Simulation summary

orthorhombic Ge1 Si1 Zr1 (space group F222, orthorhombic) was studied in PBEsol, where its density equals 6.283 g/cm³, its mean distance to the nearest neighbour equals 2.684 Å, its lattice constant a equals 5.140 Å, its lattice constant b equals 8.731 Å, its lattice constant c equals 9.042 Å and its mean distance from the Zr site to its 10 nearest neighbours equals 2.852 Å.
orthorhombic B3 N4 Sc1 (space group Imm2, orthorhombic) was studied in PBE+D3(BJ), where its density equals 2.974 g/cm³, its mean distance to the nearest neighbour equals 1.566 Å, its lattice constant a equals 2.638 Å, its lattice constant b equals 25.79 Å, its lattice constant c equals 4.380 Å and its mean distance from the Sc site to its 3 nearest neighbours equals 2.039 Å.
Within PBEsol, InGaNSb (space group R3m) is found to have a density of 6.202 g/cm³, a mean distance to the nearest neighbour of 2.182 Å, a lattice constant a of 3.880 Å, a lattice constant c of 19.74 Å and a mean distance from the N site to its 4 nearest neighbours of 2.211 Å.
Within PBE, Pb2Ge3C5 (space group C2) is found to have a density of 7.908 g/cm³, a mean distance to the nearest neighbour of 2.056 Å, a lattice constant a of 10.84 Å, a lattice constant b of 4.894 Å, a lattice constant c of 7.676 Å and a β of the conventional cell of 134.4 °.
Within PBE+D3(BJ), ε-GaTe is found to have a density of 5.493 g/cm³, a mean distance to the nearest neighbour of 2.560 Å, a lattice constant a of 4.083 Å, a lattice constant c of 16.52 Å and a mean distance from the Te site to its 3 nearest neighbours of 2.681 Å. In experiments on GaTe (monoclinic, C2/m), the density is 5.44 g/cm³.
monoclinic Cl2 H4 Mn1 O2 (space group C2/m, monoclinic) was studied in PBE, where its density equals 2.096 g/cm³, its mean distance to the nearest neighbour equals 1.388 Å, its lattice constant a equals 8.166 Å, its lattice constant b equals 8.692 Å, its lattice constant c equals 3.755 Å and its β of the conventional cell equals 105.7 °. In experiments on it, the density is 2.272 g/cm³ (pycnometry) and a = 7.406, b = 8.803, c = 3.688 Å (298 K, X-ray powder diffraction, on the paper's own axes).
orthorhombic Ge1 Se8 Si1 Sn2 (space group Pmmm, orthorhombic) was studied in PBEsol, where its density equals 5.383 g/cm³, its mean distance to the nearest neighbour equals 2.551 Å, its lattice constant a equals 3.846 Å, its lattice constant b equals 8.716 Å, its lattice constant c equals 8.925 Å and its mean distance from the Se site to its first shell of neighbours equals 2.607 Å.
BrF3 (space group Cmc21) was studied in r2SCAN+D3(BJ), where its density equals 3.773 g/cm³ and its longest distance from Br to its first shell of neighbours equals 1.799 Å.
Within PBE, ScNbGe2 (space group Pmn21) is found to have a density of 6.610 g/cm³, a mean distance to the nearest neighbour of 2.641 Å, a lattice constant a of 3.803 Å, a lattice constant b of 7.070 Å, a lattice constant c of 5.291 Å and a mean distance from the Ge site to its 9 nearest neighbours of 2.748 Å.
tetragonal ordered Zr0.25Ti0.75O2 (space group I-42m, tetragonal) was studied in PBEsol, where its density equals 4.963 g/cm³, its mean distance to the nearest neighbour equals 1.895 Å, its lattice constant a equals 4.840 Å, its lattice constant c equals 10.37 Å and its mean distance from the Ti site to its 4 nearest neighbours equals 1.890 Å.
Within PBE, AgInO2 (space group R3m) is found to have a density of 7.196 g/cm³, a mean distance to the nearest neighbour of 2.198 Å, a lattice constant a of 3.288 Å, a lattice constant c of 18.83 Å and a mean distance from the In site to its 6 nearest neighbours of 2.217 Å.
Within PBE, Ruddlesden-Popper Ba2ZrO4 is found to have a density of 5.861 g/cm³, a mean distance to the nearest neighbour of 2.280 Å, a lattice constant a of 4.229 Å, a lattice constant c of 13.62 Å and a mean distance from the O site to its first shell of neighbours of 2.120 Å. Experimentally, Ba2ZrO4 (I4/mmm) has a = 4.205, c = 13.587 Å (diffraction).